Computed values

At the PET-OMAD-S (machine-learned potential) level, Rb<sub>2</sub>CaMgSb<sub>2</sub> [P-4m2] (remark: without LO-TO splitting) shows a highest Γ-point phonon frequency of 215 cm⁻¹.
According to DFT (PBEsol), Ti3Zn2Al [P4/mmm] (remark: without LO-TO splitting) has a highest Γ-point phonon frequency of 319 cm⁻¹.
According to r2SCAN meta-GGA, BaSrAu2P2 [P-3m1] (remark: without LO-TO splitting) has a highest Γ-point phonon frequency of 193 cm⁻¹.
According to r2SCAN meta-GGA, TiNi2 [Cmcm] (remark: without LO-TO splitting) has a highest Γ-point phonon frequency of 288 cm⁻¹.
At the SevenNet-0 (machine-learned potential) level, TaVAu6 [Cmmm] (remark: without LO-TO splitting) shows a highest Γ-point phonon frequency of 148 cm⁻¹.
At the r2SCAN meta-GGA level, Cs<sub>2</sub>MnCl<sub>5</sub>Br [I4mm] (remark: without LO-TO splitting) shows a highest Γ-point phonon frequency of 336 cm⁻¹.
At the r2SCAN meta-GGA level, hexagonal diamond elemental silicon [P6<sub>3</sub>/mmc] (+2% biaxial strain in (11-20), no Poisson relaxation) (remark: without LO-TO splitting) shows a highest Γ-point phonon frequency of 498 cm⁻¹. In experiments on unstrained Si (4-layer polytype, P63/mmc), the highest zone-centre phonon is 516 cm⁻¹ (powder, Raman at room temperature).
According to HSE06 hybrid DFT, Sc<sub>3</sub>As<sub>2</sub>S [Immm] (remark: without LO-TO splitting) has a highest Γ-point phonon frequency of 281 cm⁻¹.
According to HSE06 hybrid DFT, hcp cobalt metal [P6<sub>3</sub>/mmc] (applied [1-100]–[0001] shear of +4.5%) (remark: doubtful: it relaxed to a cell whose proportions differ from the given one's by over 8%; without LO-TO splitting) has a highest Γ-point phonon frequency of 251 cm⁻¹.
At the optB86b-vdW level, TaW<sub>2</sub>N<sub>3</sub> [P4/mmm] (remark: without LO-TO splitting) shows a highest Γ-point phonon frequency of 648 cm⁻¹.
At the HSE06 hybrid DFT level, HfThF8 [I-4m2] (remark: without LO-TO splitting) shows a highest Γ-point phonon frequency of 567 cm⁻¹.
According to MACE-MPA-0 (machine-learned potential), SrGdO4 [Cm] (remark: without LO-TO splitting) has a highest Γ-point phonon frequency of 906 cm⁻¹.
According to PET-MAD-S 1.6 (machine-learned potential), CSn<sub>3</sub> [P3m1] (remark: without LO-TO splitting) has a highest Γ-point phonon frequency of 594 cm⁻¹.
At the DFT (PBEsol) level, calcium disulphide [Immm] (remark: without LO-TO splitting) shows a highest Γ-point phonon frequency of 459 cm⁻¹.
At the HSE03 level, BaNaAuF6 [C2] (remark: without LO-TO splitting) shows a highest Γ-point phonon frequency of 641 cm⁻¹.
According to HSE06 hybrid DFT, Fe<sub>5</sub>Al<sub>3</sub> [Im-3m] (remark: without LO-TO splitting) has a highest Γ-point phonon frequency of 352 cm⁻¹.
According to r2SCAN meta-GGA, Zr<sub>2</sub>Al<sub>3</sub>Ge [Pmm2] (remark: without LO-TO splitting) has a highest Γ-point phonon frequency of 473 cm⁻¹.
At the r2SCAN meta-GGA level, NaAgF<sub>2</sub> [P2<sub>1</sub>/m] ([100] axis strained by +2%, remaining dimensions unchanged) (remark: without LO-TO splitting) shows a highest Γ-point phonon frequency of 306 cm⁻¹.
According to DFT (PBEsol), Sc2GeS4 [C2/m] (remark: without LO-TO splitting) has a highest Γ-point phonon frequency of 332 cm⁻¹.
According to PET-MAD-S 1.6+D3(BJ) (machine-learned potential), Mg<sub>2</sub>PH [R-3m] (remark: without LO-TO splitting) has a highest Γ-point phonon frequency of 1826 cm⁻¹.
According to HISS, HgNi [Pm-3m] (-2.25% biaxial strain parallel to (001)) (remark: without LO-TO splitting) has a highest Γ-point phonon frequency of 193 cm⁻¹.
According to HSE06 hybrid DFT, NaAgYInI<sub>6</sub> [R3] (+2% biaxial strain in (0001), no Poisson relaxation) (remark: without LO-TO splitting) has a highest Γ-point phonon frequency of 152 cm⁻¹.
According to SevenNet-l3i5 (machine-learned potential), KRbNaInF<sub>6</sub> [F-43m] (remark: without LO-TO splitting) has a highest Γ-point phonon frequency of 485 cm⁻¹.
According to DFT-LDA, bismuth sulfide chloride [P3m1] (remark: without LO-TO splitting) has a highest Γ-point phonon frequency of 272 cm⁻¹.